First-principles data

Formula & Space group & Case & observed & Functional & Remark & Result \\
\hline
tetragonal AgBGeO4 & I-4, No. 82 & - & - & DSH & - & calculated E_g (direct) 6.131 eV \\
CaHfN2 & P4/nmm & - & - & TASK & - & calculated E_g (direct) 2.803 eV \\
rhombohedral RbN3 & R-3m, No. 166 & - & - & hybrid DFT (HSE06) & - & calculated E_g (direct) 5.408 eV \\
rhombohedral TlNa2PBr6 & R-3, No. 148 & - & - & DD-RSH-CAM & - & calculated E_g (direct) 3.414 eV \\
cubic GaRhTiMg & F-43m, No. 216 & - & - & DFT (LDA) & - & calculated E_g (direct) 1.359 eV \\
hexagonal BaHOBr & P63mc, No. 186 & fixed SrHOBr cell & - & vdW-DF2 & - & calculated E_g (direct) 4.712 eV \\
orthorhombic Zn2Hg2CdSe5 & Imm2, No. 44 & - & - & hybrid DFT (HSE06) & - & calculated E_g (direct) 0.871 eV \\
RbMg4P2As & P4/mmm & +2.4% uniaxial strain along [100] & - & hybrid DFT (HSE06) & - & calculated E_g (direct) 2.084 eV; energy difference ΔE with respect to the unstrained lattice 3.833 meV atom⁻¹; longitudinal stress in uniaxial tension (+) or compression (−) 2.017 GPa \\
trigonal Al2PAs & P3m1, No. 156 & - & - & DD-r²SCANH & - & calculated E_g (direct) 3.023 eV \\
trigonal GaScYN3 & P3m1, No. 156 & +1% strain applied along the [1-100] axis & - & hybrid DFT (HSE06) & - & calculated E_g (direct) 2.889 eV \\
cubic HfS2 & Pa-3, No. 205 & - & - & N12-SX & - & calculated E_g (direct) 1.638 eV \\
monoclinic LiC2O2 & C2/m, No. 12 & (010) plane strained biaxially by +1% & - & HISS & - & calculated E_g (direct) 4.821 eV; energy difference ΔE with respect to the unstrained lattice 0.691 meV atom⁻¹; avg. in-plane stress (+ = tension) 0.990 GPa \\
cubic TaTl3Te4 & I-43m, No. 217 & - & - & DFT-PBEsol & - & calculated E_g (direct) 1.272 eV \\
monoclinic SeOF2 & P21/m, No. 11 & external pressure of 1 GPa & - & r²SCAN+D3(BJ) & - & calculated E_g (direct) 4.394 eV \\
trigonal IrAgCs2Cl6 & P-3m1, No. 164 & - & - & evGW0@r²SCAN & - & calculated E_g (direct) 4.953 eV \\
β-cristobalite SiO2 & I-42d, No. 122 & (100) plane strained biaxially by +1.5% & unstrained SiO2 (P42/mnm): optical gap 8.75 eV (single crystal, 290 K, optical absorption threshold) & hybrid DFT (HSE06) & - & calculated E_g (direct) 7.410 eV; energy difference ΔE with respect to the unstrained lattice 1.853 meV atom⁻¹; avg. in-plane stress (+ = tension) 1.603 GPa \\
tetragonal CuBO2 & I-42d, No. 122 & - & - & DFT (LDA) & - & calculated E_g (direct) 1.171 eV \\
tetragonal AuKC2 & P4/mmm, No. 123 & - & - & DFT (r2SCAN) & - & calculated E_g (direct) 2.197 eV \\
trigonal ZnCd3Se2Te2 & P3m1, No. 156 & - & - & hybrid DFT (HSE06) & - & calculated E_g (direct) 1.136 eV \\
Sc2InN3 & P-3m1 & -2.4% biaxial strain in the (0001) plane & - & GW (G0W0@r²SCAN) & - & calculated E_g (direct) 3.154 eV \\
trigonal Rb2TeO3 & P321, No. 150 & - & - & hybrid DFT (HSE06) & - & calculated E_g (direct) 4.971 eV \\
tetragonal Ag2BaBr8 & I422, No. 97 & - & - & hybrid DFT (HSE06) & doubtful: the run may have ended in a false, metastable or unconverged electronic or spin state & calculated E_g (direct) 0.170 eV \\
monoclinic CdPSeS2 & C2/m, No. 12 & - & - & rVV10 & - & calculated E_g (direct) 1.673 eV \\
orthorhombic C4N6 & Cmce, No. 64 & external pressure of 2 GPa & - & DFT (LDA) & - & calculated E_g (direct) 0.900 eV \\